DFT results

When Rh₂Pt [Pnma] is calculated with r2SCAN, the elastic shear modulus is 135 GPa, the E is 350 GPa, the ν is 0.29, the density ρ is 15.6 g/cc, the bulk modulus of elasticity is 281 GPa and the universal anisotropy factor AU is 0.22. Experimentally, Rh0.66Pt0.33 (fcc solid solution, Fm-3m) has a bulk modulus of 259 GPa (300 K, synchrotron XRD in diamond anvil cell).
When Ba₃Bi₂ [I4̄2d] is calculated with r²SCAN+rVV10, the elastic shear modulus is 14.8 GPa, the E is 36.7 GPa, the ν is 0.24, the density ρ is 6.08 g/cc, the bulk modulus of elasticity is 23.7 GPa and the universal anisotropy factor AU is 0.26.
We ran r2SCAN on RhIr2Pt6 [Fmmm] and found that its size of the spin moment per rhodium atom with spin-orbit interaction included is 0.62 μB, its size of the spin moment per iridium atom with spin-orbit interaction included is 0.40 μB, its size of the spin moment per platinum atom with spin-orbit interaction included is 0.20 μB and its spin contribution to the total magnetic moment with SOC is 2.53 μB per formula unit.
We ran r²SCAN+rVV10 on RbCuMgSe₂ [Cmme] and found that its electron effective mass along the c axis is 0.40 m₀, its me*[100] is 0.43 m₀ and its electron effective mass along b is 0.43 m₀.